Calculated properties

hcp Fe (P63/mmc, no. 194) (biaxially strained by +1.5% in the (10-10) plane) was studied in DFT (PBE) (remark: doubtful), where its mean atomic volume equals 10.4 Å³ per atom. Measurements on unstrained Fe (Im-3m) find a volume of 11.84 Å³/atom (diffraction). Within SCAN, rock salt YSb is found to have a calculated bandgap energy of 0.00 eV. Within r2SCAN meta-GGA, orthorhombic CaTiO3 (Pnma) (-1% biaxial strain in the (001) plane) is found to have a maximum first-shell Ti–neighbour separation r_max of 1.960 Å and a lattice strain Δd/d0 of the (001) planes of 0.768 %. Ni2PBr (R3m) was studied in MS2, where its calculated bandgap energy equals 0.00 eV. AlGa6Sb7 (Imm2, no. 44) (under an applied pressure of 3 GPa) was studied in LAK, where its mean atomic volume equals 29.1 Å³ per atom. In2Al2PAs3 (R3m) was studied in r2SCAN meta-GGA, where its near-Fermi-level density of states (DOS, window half-width ≈ 0.2 eV) equals 0.423 states/eV per atom. Within r2SCAN meta-GGA, NbMnP2 (P-3m1, no. 164) is found to have a net magnetic moment μ of 0.62 Bohr magnetons per atom. LuNi2 Laves phase (Fd-3m) (+0.8% uniaxial strain along [001]) was studied in DFT (PBE), where its crystal density equals 10.90 g/cm^3, its average nearest-neighbor distance equals 2.642 Å, its shortest Lu–neighbor distance in the first coordination shell equals 2.931 Å, its maximum first-shell Lu–neighbour separation r_max equals 3.070 Å and its average strain perpendicular to the loading direction equals -0.279 %. KYPdO3 (Imm2) was studied in r2SCAN meta-GGA, where its mean atomic volume equals 13.9 Å³ per atom. K2NiF4-type SnSr2O4 (I4/mmm, no. 139) (biaxially strained by +0.5% in the (001) plane) was studied in CHGNet 0.3.0 (machine-learned potential), where its strain energy equals 0.419 meV atom⁻¹ and its ⟨σ∥⟩ (tension positive) equals 0.818 GPa. Within DFT (PBE), MnPtAgPb (F-43m) is found to have a calculated bandgap energy of 0.00 eV. Within DFT (PBEsol), Zn2Hg4Se3Te3 (Pm, no. 6) is found to have a cell length a of 7.550 Å, a length of lattice vector b of 4.357 Å, a c-axis length of 10.72 Å, a crystal density of 7.313 g/cm^3, an average nearest-neighbor distance of 2.605 Å and an angle between the a and c axes of the conventional cell of 90.35 deg. Sn2CdAu (P-3m1, no. 164) was studied in PBE+D3 (remark: doubtful: it includes the strain energy of another functional's geometry), where its formation enthalpy equals -0.08 eV per atom. Within PET-OMat-S (machine-learned potential), AlGaInP3 (P3m1, no. 156) is found to have a B0 of 70 GPa. Within PET-MAD-S 1.6 (machine-learned potential), AlB4Sb5 (R3m) is found to have a formation enthalpy of 0.30 eV per atom. Within revPBE+D3(BJ), ordered Ge0.5Si2Sn0.5C2 (R3m, no. 160) is found to have a near-Fermi-level density of states (DOS, window half-width ≈ 0.2 eV) of 0.119 states/eV per atom. Ni13Y3B2 (P6/mmm, no. 191) was studied in TPSS, where its net magnetic moment μ equals 0.07 Bohr magnetons per atom. When Ni13Y3B2 (phase not stated) is measured, the saturation moment per atom is 0.0139 μB (5 K, in 5 T, weak ferromagnetism). Within DFT (PBEsol), Ge2CO6 (C222) (remark: without LO-TO splitting) is found to have a maximum zone-center phonon frequency (no LO-TO splitting) of 1147 cm^-1. Cd2CaAs2 (P-3m1, no. 164) (biaxially strained by +3% in the (0001) plane) was studied in MACE-MPA-0 (machine-learned potential) (remark: without LO-TO splitting), where its maximum zone-center phonon frequency (no LO-TO splitting) equals 152 cm^-1. An atomically thin sheet of Nb2TaTe6 was studied in DFT (PBE), where its average nearest-neighbor distance equals 2.787 Å, its thickness excluding van der Waals radii equals 3.940 Å, its cell length a equals 3.633 Å, its length of lattice vector b equals 19.14 Å and its mean Te-site bond distance (CN = 3) equals 2.815 Å. VLi2Se2 (P-4m2, no. 115) was studied in HSEsol, where its net magnetic moment μ equals 0.60 Bohr magnetons per atom. Within DFT (PBE), In3As2Sb (P3m1) is found to have a formation enthalpy of -0.18 eV per atom. GeSc4Te7 (P-3m1, no. 164) (biaxially strained by -1.6% in the (0001) plane) was studied in rev-vdW-DF2, where its lattice strain Δd/d0 of the (0001) planes equals 1.049 %. Within DFT-LDA, B4NAsSb2 (R3m) is found to have a near-Fermi-level density of states (DOS, window half-width ≈ 0.2 eV) of 0.100 states/eV per atom.